Calculated properties

NbAl5 (space group P6322) was studied in optB88-vdW, where its volume equals 16.7 Å³/atom.
Within DFT-PBEsol, K₃CoF₆ (space group Fm3̄m, No. 225) is found to have a volume of 16.6 Å³/atom.
Within PET-OMAD-S (machine-learned potential), GeBiGaSe₄ (space group I4̄m2, No. 119) is found to have a volume of 23.9 Å³/atom.
bromellite (BeO) (+2.4% equibiaxial strain in (101̄0)) was studied in MACE-MPA-0 (machine-learned potential), where its volume equals 7.3 Å³/atom. When unstrained BeO (P63mc) is measured, the volume is 6.90 Å³/atom (diffraction).
ordered In₀.₆Al₀.₄P (space group R3m, No. 160) (uniaxially strained by +2.4% along [0001]) was studied in DFT-PBEsol, where its volume equals 23.7 Å³/atom.
Mn₃GaN (space group Pm3̄m, No. 221) (spin-polarized, FM) was studied in DFT-PBEsol, where its volume equals 10.3 Å³/atom. Experimentally, Mn3GaN (Pm-3m) has a volume of 11.85 Å³/atom (diffraction).
CdHgSTe (space group R3m) was studied in PET-OMAD-S (machine-learned potential), where its volume equals 29.6 Å³/atom.
ordered Si₀.₅Ge₀.₅O₂ (space group Cmmm, No. 65) (uniaxially strained by +3% along [001]) was studied in DFT-PBE, where its volume equals 9.0 Å³/atom.
PbZnS₂ (space group P6̄m2, No. 187) was studied in vdW-DF-cx, where its volume equals 27.3 Å³/atom.
Within DFT-r2SCAN, rutile IrO₂ (+2% equibiaxial strain in (110)) is found to have a volume of 11.1 Å³/atom. Experiment gives unstrained IrO2 (P42/mnm) a volume of 10.68 Å³/atom (diffraction).
Within DFT-PBEsol, Cu₂NiBi (space group Fm3̄m, No. 225) is found to have a volume of 14.9 Å³/atom.
Within DFT-PBE, ordered Zr₀.₅Ti₀.₅Si₂ (space group Amm2, No. 38) (uniaxially strained by -0.5% along [010]) is found to have a volume of 15.6 Å³/atom.
Cs₄HfSnCl₁₂ (space group R3̄m, No. 166) (+3% equibiaxial strain in (101̄0)) was studied in PET-OMat-S (machine-learned potential), where its volume equals 35.9 Å³/atom.
ordered Mg₀.₅Zn₀.₅O (space group Cm, No. 8) (uniaxially strained by -1% along [100]) was studied in rigid-ion Morse (force field), where its volume equals 11.8 Å³/atom.
SnPSe₃ (space group P2₁/c, No. 14) (uniaxially strained by -2% along [100]) was studied in PET-MAD-S 1.6 (machine-learned potential), where its volume equals 26.5 Å³/atom. Experimentally, unstrained SnPSe3 (P21/c) has a volume of 25.25 Å³/atom (diffraction).
Within rev-vdW-DF2, P4S5 (space group P21/m) (at 3 GPa) is found to have a volume of 19.8 Å³/atom. In experiments on P4S5 (P21/m) at ambient pressure, the volume is 23.20 Å³/atom (diffraction).